Calculated properties

crystal	space group	case	theory	remark	result	measured
PbFI	-	Bi replacing Pb in a sheet, in-plane ε_xx = ε_yy = +1.5%, 1/8 substitution	DFT-PBE	-	total magnetic moment per cell 1 Bohr magnetons; highest spin moment of any atom 0.307 Bohr magnetons	-
KAlTe2	I4/mcm	-	DFT-r2SCAN	-	maximum phonon frequency at Γ (simulation cell) 344.3 cm^-1	-
naumannite (Ag2Se)	-	(1 0 0) facet, 9.0 Å thick film	DFT-PBEsol	-	theoretical lowest direct band-gap energy E_dir 1.109 eV	bulk Ag2Se (P212121): band gap 0.2 eV (polycrystal)
corundum-type Ga2O3(0001) surface	-	9.1 Å thick film	PBE+D3	doubtful: it includes the strain energy of another functional's geometry	specific surface energy 1.20 J/m2	-
YScAl4N6	Pm	-	mBJ	-	directionally averaged hole effective mass (harmonic mean) 0.560 m_e	-
ThCr2Si2-type BaPd2As2	-	Y replacing Ba, 1 out of 5	DFT-PBEsol	-	lattice parameter a 4.441 Å; cell parameter along the c axis 10.22 Å; average distance from the dopant site to its 18 nearest neighbors 3.378 Å; per-atom volume change ΔV/V_0 -2.596 %	-
In	Im-3m	-	DFT-PBE	-	atomic volume 27.7 Å3/atom	In (I4/mmm): volume 25.49 Å³/atom (diffraction)
TiO2	-	(001) film, about 9 Å thick	DFT-HSE06	-	ionization potential (IP) 7.62 eV	-
orthorhombic ordered PbZr0.5Ti0.5O3(0 1 0) surface	Amm2	12.0 Å thick film	BLYP	-	ionization potential (IP) 5.08 eV	-
GeSi2	P-3m1	Co substituting for Si (next to 1 Ge and 3 Si), under -1.2% of biaxial strain in the (0001) plane ({111} on the underlying cubic axes), 1 in 36	DFT-PBEsol	-	lattice parameter a 3.854 Å; cell parameter along the c axis 9.572 Å; average distance from the dopant site to its 4 nearest neighbors 2.202 Å; per-atom volume change ΔV/V_0 -0.133 %	-
Zr4CN	Cmmm	neutral N-on-C antisite, 24-atom cell, from the pure elements	DFT-PBEsol	-	formation energy -2.30 eV	-
PdSn4	-	film with its surfaces parallel to the (110) planes, film thickness ~8 Å	DFT-PBEsol	-	WF 4.27 eV	-
tetragonal TiTaMo6	P4/mmm	Pb replacing Ti, 1 out of 4	WC	-	electronic density of states near the Fermi level (within about 0.4 eV) 0.700 states/eV per atom	-
tetragonal Co3NiSi8	I4/mmm	Cu replacing Ni, 1 out of 4	AM05	-	electronic density of states near the Fermi level (within about 0.4 eV) 0.250 states/eV per atom	-
Mn2PAs	Pmc21	-	DFT-PBEsol	-	magnetization M 0.74 μB per atom	-
monoclinic MgZn2O3	Cm	neutral vacancy on the Zn sublattice (site 1 of 4), supercell size: 36 atoms	DFT-PBEsol	-	mean radial displacement of the defect's first coordination shell (positive outward) 0.232 Å; max. displacement of host atoms 0.366 Å	-